Simulation summary

## inverse Heusler Fe2CoGe, Bi substitutional on Co, substituted fraction x = 1/8
GGA-PBEsol results
unit-cell edge length a: 5.736 Å
⟨dNN⟩ (dopant site, 8-fold coordination): 2.665 Å
relative variation of the volume per atom: 5.637 %

## Sb2Se2Te (R3m), Ga substituting for Sb (next to 6 Se), 1 in 14
r²SCAN+rVV10 results
unit-cell edge length a: 4.093 Å
c: 29.55 Å
⟨dNN⟩ (dopant site, 6-fold coordination): 2.678 Å
relative variation of the volume per atom: -1.247 %

## Pt2S2SeTe (P2/m)
r²SCAN+rVV10 results
unit-cell edge length a: 6.388 Å
cell parameter along the b axis: 3.694 Å
c: 10.90 Å

## intermetallic MnFe3Ni8 (F222), Pt substitutional on Fe (next to 12 Ni), substituted fraction x = 1/9
r²SCAN results
unit-cell edge length a: 4.991 Å
cell parameter along the b axis: 7.208 Å
c: 15.01 Å
⟨dNN⟩ (dopant site, 12-fold coordination): 2.550 Å
relative variation of the volume per atom: 1.080 %

## Sc3AgIn2 (P-3m1)
r²SCAN results
unit-cell edge length a: 4.963 Å
c: 12.17 Å
density: 6.042 g/cc
average distance from each atom to its closest neighbor: 2.983 Å
minimum interatomic distance: 2.953 Å

## intermetallic MnCo5Al4 (P4/mmm)
r²SCAN results
unit-cell edge length a: 2.845 Å
c: 14.12 Å

## intermetallic AuAg4Sn (P-1)
GGA-PBEsol results
unit-cell edge length a: 4.210 Å
cell parameter along the b axis: 5.081 Å
c: 5.781 Å
density: 11.71 g/cc
average distance from each atom to its closest neighbor: 2.858 Å
average distance from Sn to its 12 nearest neighbors: 2.934 Å

## intermetallic YAu2In, (11-20)-cut slab, thickness ≈ 9 Å, indices referred to the ordered cell
GGA-PBEsol results
unit-cell edge length a: 8.119 Å
cell parameter along the b axis: 8.895 Å
average distance from each atom to its closest neighbor: 2.852 Å
thickness excluding van der Waals radii: 7.510 Å

## pyrochlore indium germanate, Rh substitutional on In, substituted fraction x = 1/8
r²SCAN results
unit-cell edge length a: 9.720 Å
⟨dNN⟩ (dopant site, 2-fold coordination): 2.025 Å
relative variation of the volume per atom: -0.544 %

## hafnium zirconium bismuth phosphide (Hf3ZrBi2P2) (P3m1)
r²SCAN results
unit-cell edge length a: 3.846 Å
c: 13.39 Å

## antifluorite magnesium germanide (Fm-3m)
r²SCAN results
unit-cell edge length a: 6.355 Å
density: 3.138 g/cc
average distance from each atom to its closest neighbor: 2.752 Å
average distance from Ge to its 8 nearest neighbors: 2.752 Å
lab value: a = 6.391 Å (fluorite or antifluorite), density = 3.09 g/cm³ (298 K)

## SrBi2O6 (P-31m), Ru substituting for Bi, 12.5% Ru
HSE results
unit-cell edge length a: 5.497 Å
c: 5.388 Å
⟨dNN⟩ (dopant site, 6-fold coordination): 1.943 Å
relative variation of the volume per atom: -1.669 %

## wadsleyite-type zinc silicate, Nb substitutional on Si, substituted fraction x = 1/4
GGA-PBEsol results
unit-cell edge length a: 5.834 Å
cell parameter along the b axis: 11.86 Å
c: 8.407 Å
⟨dNN⟩ (dopant site, 4-fold coordination): 1.910 Å
relative variation of the volume per atom: 4.459 %

## cadmium mercury selenide (CdHg2Se3) (Cc), Zn substitutional on Hg (site 2 of 2), substituted fraction x = 1/12
r²SCAN results
unit-cell edge length a: 7.512 Å
cell parameter along the b axis: 13.02 Å
c: 7.521 Å
⟨dNN⟩ (dopant site, 4-fold coordination): 2.479 Å
relative variation of the volume per atom: -1.464 %

## intermetallic ZrFeNi4 (F-43m)
r²SCAN results
unit-cell edge length a: 6.702 Å

## iron thallium selenide (Fe2TlSe2) (I4/mmm)
GGA-PBEsol results
unit-cell edge length a: 3.607 Å
c: 15.01 Å
density: 8.060 g/cc
average distance from each atom to its closest neighbor: 2.608 Å
minimum interatomic distance: 2.430 Å
lab value: a = 3.89, c = 14 Å

## potassium calcium cadmium antimonide (K2CaCdSb2) (P-4m2), Sn substitutional on Sb, substituted fraction x = 1/8
r²SCAN results
unit-cell edge length a: 4.977 Å
c: 8.458 Å
⟨dNN⟩ (dopant site, 4-fold coordination): 3.089 Å
relative variation of the volume per atom: 0.430 %

## lithium osmium chloride (Li2OsCl6) (R-3)
r²SCAN+D3(BJ) results
unit-cell edge length a: 6.162 Å
c: 17.10 Å

## ErPt2 (Fd-3m)
GGA-PBEsol results
remark: not the ground state
unit-cell edge length a: 7.581 Å
lab value: a = 7.575 Å (diffraction)

## GaCl (C2/m)
rVV10 results
unit-cell edge length a: 9.013 Å
cell parameter along the b axis: 4.737 Å
c: 5.814 Å

## intermetallic SrSn2 (P-3m1), As substitutional on Sn, substituted fraction x = 1/18
r²SCAN results
unit-cell edge length a: 4.581 Å
c: 5.422 Å
⟨dNN⟩ (dopant site, 3-fold coordination): 2.834 Å
relative variation of the volume per atom: -0.770 %

## TaV2 Laves phase (Fd-3m), Pb substitutional on vanadium, substituted fraction x = 1/16
r²SCAN results
unit-cell edge length a: 7.178 Å
⟨dNN⟩ (dopant site, 6-fold coordination): 2.662 Å
relative variation of the volume per atom: 2.933 %

## Bi2Te3, sheet
r²SCAN results
unit-cell edge length a: 4.390 Å
cell parameter along the b axis: 11.04 Å
thickness excluding van der Waals radii: 6.569 Å

## Ga8TeSe3S4 (P1)
r²SCAN+D3(BJ) results
unit-cell edge length a: 3.712 Å
cell parameter along the b axis: 6.410 Å
c: 16.50 Å